Calculated properties

Bi3 Se1 Te2 [P3m1, trigonal], (0001) plane strained biaxially by +0.5% / DFT (LDA) / V/N: 31.5 Å3/atom
Al3 As1 N1 P1 [P3m1, trigonal] / DFT-PBEsol / V/N: 17.6 Å3/atom
K4PtNiH4 (potassium platinum nickel hydride) [P4/mmm, tetragonal], [110] axis strained uniaxially by -2% / DFT-PBE / V/N: 20.4 Å3/atom
ordered Ga0.5Al0.5Sb0.25As0.75 [P-4m2, tetragonal] / DFT-PBE / V/N: 25.3 Å3/atom
Al3BN4 [P-43m], +3.6% biaxial strain in the (001) plane / DFT-PBEsol / V/N: 9.5 Å3/atom
CaF2-type PtGa2 / DFT (LDA) / V/N: 16.8 Å3/atom [expt.: volume = 17.21 Å³/atom (diffraction)]
Zr4Co7Ge6 [Im-3m], +1.6% biaxial strain in the (001) plane / DFT-PBEsol / V/N: 14.1 Å3/atom
ordered GaP0.75As0.25 [Amm2, orthorhombic] / PET-OMat-S (machine-learned potential) / V/N: 21.6 Å3/atom
MnCoIr [Imma] / SevenNet-l3i5 (machine-learned potential) (remark: not the ground state) / V/N: 13.8 Å3/atom
MnFeNi2 [C2/m], -1% uniaxial strain along [100] / MEAM (force field) (remark: not the ground state) / V/N: 11.5 Å3/atom
ordered Sc0.5In0.5N [C2/m, monoclinic], [001] axis strained uniaxially by +1.6% / DFT-PBE / V/N: 12.4 Å3/atom
intermetallic Sr2Ag5Zn5 [P6mm, hexagonal], (0001) plane strained biaxially by +1% / DFT-PBE / V/N: 21.0 Å3/atom
YSc2InN4 [P4mm], at 7.5 GPa / revPBE / V/N: 12.4 Å3/atom
Mg3Pb5O8 (magnesium lead oxide) [Imm2, orthorhombic] / vdW-DF-C09 (remark: doubtful: it relaxed to a cell whose proportions differ from the given one's by over 8%) / V/N: 18.0 Å3/atom
Hf2NbO6 [P-3m1], -1.5% biaxial strain in the (0001) plane / MACE-MPA-0 (machine-learned potential) / V/N: 10.7 Å3/atom
KScTi2O6 (potassium scandium titanium oxide) [I-42m, tetragonal] / MACE-MPA-0+D3(BJ) (machine-learned potential) / V/N: 11.0 Å3/atom
marcasite-type ruthenium diarsenide, [010] axis strained uniaxially by -1.5% / DFT (r2SCAN) / V/N: 16.7 Å3/atom [expt.: unstrained RuAs2 (Pnnm): volume = 16.61 Å³/atom (diffraction)]
NaAuSe (sodium gold selenide) [P4/nmm, tetragonal] / DFT-PBEsol / V/N: 22.8 Å3/atom
Mo2RuCoSi2 (molybdenum ruthenium cobalt silicide) [Pmmm, orthorhombic], (001) plane strained biaxially by -2.4% / DFT-PBE / V/N: 15.1 Å3/atom
Al1 Bi1 Ga1 In1 Sb4 [Ama2, orthorhombic] / PET-OMAD-S (machine-learned potential) / V/N: 33.5 Å3/atom
B1 In3 N4 [P3m1, trigonal] / GFN1-xTB (tight binding) / V/N: 14.4 Å3/atom
Mg6 S3 Se1 Te2 [P31m, trigonal] / DFT-PBE / V/N: 27.1 Å3/atom
Al3P2Sb [P3m1] / DFT (LDA) / V/N: 22.8 Å3/atom
Bi4 O4 Se1 Te1 [C2/m, monoclinic], [001] axis strained uniaxially by +1.5% / MACE-MPA-0 (machine-learned potential) / V/N: 19.9 Å3/atom